Computed values

DFT-PBE run on TlCaCl3 (space group Pm-3m), on the lattice of CsCaCl3 finished: calculated Eg (direct) = 4.259 eV
DFT-HSE06 run on AlBN2 (space group P-62m) finished: calculated Eg (direct) = 3.887 eV
HSE06+D3(BJ) run on Rb3Bi (space group Fm-3m), at a pressure of 2 GPa finished: calculated Eg (direct) = 1.318 eV
DFT-PBE run on wurtzite LiCl, [0001]–[11-20] shear strain: +3% finished: calculated Eg (direct) = 6.039 eV [observed: unstrained LiCl (NaCl structure, Fm-3m): band gap = 9.5 eV (approximate value)]
HSE06@PBE run on WAs2O7 (space group P21/c), (010) biaxial strain, ε = +2.4% finished: calculated Eg (direct) = 4.266 eV
DFT-HSE06 run on Pb2ZrTiO6 (space group P4/mmm), at 9 GPa finished: calculated Eg (direct) = 2.807 eV
GW (G0W0@PBE) run on thortveitite (Sc2Si2O7) (space group C2/m) finished: calculated Eg (direct) = 7.392 eV
HSE06@PBE run on KTaO3 (space group Pm-3m) finished: calculated Eg (direct) = 4.564 eV [observed: smallest direct gap = 4.15 eV (295 K, spectroscopic ellipsometry)]
HSEsol run on CaF2 (space group P4/mmm) finished: calculated Eg (direct) = 7.999 eV [observed: CaF2 (Fm-3m): smallest direct gap = 12.1 eV (far-UV reflectance)]
r²SCAN+D3(BJ) run on Cd3MgS2Se2 (space group Cmm2) finished: calculated Eg (direct) = 1.769 eV
optB88-vdW run on TiS3 (space group P21/m) finished: calculated Eg (direct) = 0.325 eV [observed: band gap = 1.3 eV]
HSEsol run on ordered In0.75Ga0.25Te (space group I422), (110) biaxial strain, ε = -1.5% finished: calculated Eg (direct) = 0.411 eV
DFT (LDA) run on BiSbTe3, sheet (remark: doubtful) finished: calculated Eg (direct) = 1.180 eV
GW (G0W0@PBE) run on Ba2ZrTiO6 (space group Fm-3m), +1.5% (001) biaxial strain, out-of-plane dimension fixed finished: calculated Eg (direct) = 3.651 eV
revPBE+D3(BJ) run on Mg3CdS4 (space group P-43m) finished: calculated Eg (direct) = 3.089 eV
revPBE run on Sn2SeS3, sheet, +1.5% biaxial strain in its plane finished: calculated Eg (direct) = 1.372 eV
DFT-HSE06 run on CdMgSn2O6 (space group R3), (11-20) biaxial strain, ε = -1.2% finished: calculated Eg (direct) = 3.299 eV
HSE06@PBE run on orthorhombic Ca2Si (space group Pnma), [100]–[010] shear strain: +5.4% finished: calculated Eg (direct) = 0.673 eV [observed: unstrained Ca2Si (Pnma): band gap = 0.9 eV (298 K, from conductivity slope or optical absorption edge, not stated which)]
HSE06@PBE run on AlBP2, sheet finished: calculated Eg (direct) = 2.481 eV
HSE06@PBE run on CsYHgSe3 (space group Cmcm), +2% (001) biaxial strain, out-of-plane dimension fixed finished: calculated Eg (direct) = 2.274 eV [observed: unstrained CsYHgSe3 (orthorhombic, Cmcm): optical gap = 2.54 eV (single crystal, (001) face)]
DFT-PBEsol run on SnSi11 (space group P-4m2), +3% (001) biaxial strain, out-of-plane dimension fixed finished: calculated Eg (direct) = 0.224 eV
DFT-PBE run on ScAsO4 (space group I-4), lattice fixed to that of AlAsO4 finished: calculated Eg (direct) = 4.649 eV
optB88-vdW run on monoclinic InSe (space group C2/m) finished: calculated Eg (direct) = 1.036 eV [observed: InSe (hexagonal layered): smallest direct gap = 1.4 eV]
PBE+D3 run on ordered In0.8Al0.2N (space group C2/m), (001) biaxial strain, ε = -1% finished: calculated Eg (direct) = 0.932 eV